Rh3Sb (I4/mmm)
functional: vdW-DF-cx
atomic volume: 15.0 Å³ per atom

NiAg2O2 (R-3m)
functional: HSE06
remark: doubtful: it relaxed to a cell whose proportions differ from the given one's by over 8%
atomic volume: 12.0 Å³ per atom
experiment: volume = 11.82 Å³/atom (diffraction)

InAl5N4As2 (R3)
functional: r²SCAN
atomic volume: 15.8 Å³ per atom

In2Ga2Se3Te (Cm), +2% biaxial strain in the (100) plane
functional: HSE06+D3(BJ)
atomic volume: 27.8 Å³ per atom